First-principles data

Formula & Symmetry & Case & experiment & Theory & Result \\
\hline
NbMn2Te6 & C2/m & -1.6% biaxial strain in the (010) plane & - & HSEsol & largest spin moment on one atom 3.903 μB \\
hexagonal TaMoC2 & #187 & - & - & DFT-PBEsol & density of states within about 0.2 eV of the Fermi level 0.512 states/eV per atom; mean Fermi velocity 3.714 10⁵ m/s \\
rhombohedral Ta2Nb2VC5 & #160 & (0001) in-plane biaxial strain of -0.75% & - & DFT (r2SCAN) & strain normal to the (0001) plane 0.546 % \\
rhombohedral Bi2S3 (bismuth sulfide) & #167 & - & Bi2S3 (Pnma): volume 25.36 Å³/atom (diffraction) & DFT-PBEsol & volume 27 Å³ per atom \\
Ti3WRu3Co & P4mm & - & - & hybrid DFT (HSE06) & net moment 0.2 μB per atom \\
rock-salt indium arsenide & - & - & InAs (F-43m): volume 27.79 Å³/atom (diffraction) & hybrid DFT (HSE06) & volume 23 Å³ per atom \\
monoclinic Fe2Pt3Ni2 & #8 & (010) in-plane biaxial strain of -2% & - & rMS-RPBEl & net moment 1.2 μB per atom \\
Lu2NBi & P4/nmm & at 8 GPa & - & SOGGA & volume 19 Å³ per atom \\
tetragonal HfZnPd6 & #123 & - & - & PET-OMat-S (machine-learned potential) & energy of formation -0.6 eV per atom \\
YBiO3 & P-3m1 & - & - & rSCAN & hole mass (harmonic mean over directions) 0.980 m_e \\
tetragonal SmCoSi & #129 & under an applied pressure of 9 GPa & - & PBEsol+SOC & density of states within about 0.2 eV of the Fermi level 2.854 states/eV per atom; largest spin moment on one atom 5.382 μB; largest orbital moment on one atom, in size 1.610 μB \\
NbCu2Al & P4/mmm & - & - & PET-OMat-S (machine-learned potential) & shear modulus (Hill average) 64.26 GPa; Young's modulus (Hill average) 168.3 GPa; elastic constant C11 194.5 GPa; elastic constant C12 124.4 GPa; elastic constant C13 125.6 GPa; elastic constant C33 183.5 GPa \\
trigonal Mg2Hg6S5Se3 & #156 & (11-20) in-plane biaxial strain of -2.4% & - & MACE-MPA-0+D3(BJ) (machine-learned potential) & energy relative to the unstrained cell 5.199 meV/atom; mean in-plane stress, positive in tension -1.258 GPa \\
monoclinic La2ScAlO6 & #12 & - & - & DFT (r2SCAN) & volume 12 Å³ per atom \\
cubic TiMnIrRu & #215 & - & - & DFT-PBEsol & bulk modulus 233 GPa \\
Rb2GeBr2I2 & I4/mmm & - & - & vdW-DF3-opt2 & energy of formation -1.4 eV per atom \\